First-principles data

SrPtGa2 intermetallic in No. 63 / r²SCAN / modulus of the gallium nuclear quadrupole coupling e²Qq/h 30.9 MHz / highest Ga NQR frequency 15.5 MHz
Sr3SiO in No. 74 / GW (G0W0 from r²SCAN) / theoretical minimum vertical gap between the valence and conduction bands 0.78 eV / quasiparticle weight at the valence band maximum 0.70 / spectral weight of the quasiparticle peak at the CBM 0.72 / theoretical fundamental gap including spin–orbit effects 0.78 eV / theoretical smallest direct gap including spin–orbit coupling (SOC) 0.78 eV; vs measured: Sr3SiO (Pnma): band gap = 0.84 eV (powder, diffuse reflectance), optical gap = 0.84 eV (from a Tauc plot for a direct gap, at room temperature, by diffuse reflectance, on a pressed powder)
RbAgSn2Br6 in R3 / r²SCAN+rVV10 shifted to the HSE06 gap / refractive index for 589 nm light polarised normal to the c axis 2.35 / refractive index along the c axis at 589 nm 2.36
MgMn2(PO4)2 in No. 5 / HSE06 / theoretical band gap 4.18 eV